| crystal | symmetry | case | expt. | method | remark | result |
|---|---|---|---|---|---|---|
| Ta2V3Ru | P-3m1 | - | - | r2SCAN+rVV10 | - | total magnetic moment per atom 0.00 μB per atom |
| gamma-GaSe | R3m | - | band gap 2.0 eV | evGW0 | - | computed bandgap 2.33 eV |
| Rb3As2Cl9 | Pnma | - | - | r2SCAN+rVV10 | - | E_f -1.55 eV per atom |
| Cu4Sc3Si4 | Immm | - | - | r2SCAN+rVV10 | - | G-modulus 92 GPa; E 223 GPa |
| RbCoNiAl9 | P-6m2 | - | - | r²SCAN | - | average vacancy-set energy 1.69 eV |
| MnLi3O3 | P42/mnm | - | - | r²SCAN | - | highest magnetic moment on any atom 3.02 μB; spontaneous magnetization 0.00 T; FM stabilisation energy against the most favourable competing order -96 meV per magnetic atom |
| half-Heusler ZrCoSb | F-43m | - | Young's modulus 207 GPa (half-Heusler, polycrystal, spark plasma sintered, PEM) | r²SCAN | - | G-modulus 86 GPa; E 216 GPa |
| Al31BiBa16O64 | P1 | - | - | HSE | - | computed bandgap 4.70 eV |
| Na3SbTe3(210) surface | P213 | - | - | r2SCAN+rVV10 | - | surface energy γ 0.38 J m⁻² |
| Ti8Si | I4/mmm | - | - | r²SCAN | - | K_0 121 GPa |
| VCa3N3 | Cmcm | start: HSE06 | - | G0W0 from HSE06 | - | minimum direct G0W0 band gap with spin-orbit coupling (HSE06 starting point) 2.07 eV; smallest vertical gap relative to the band gap E_g, both from HSE06-based G₀W₀ with spin-orbit effects included 0.00 eV |
| CdRh24Co23As24 | Pm | - | - | r²SCAN | the magnetic order is undecided | highest magnetic moment on any atom 1.24 μB; spontaneous magnetization 0.21 T; Fermi-level spin polarization magnitude 43 %; FM stabilisation energy against the most favourable competing order 3 meV per magnetic atom |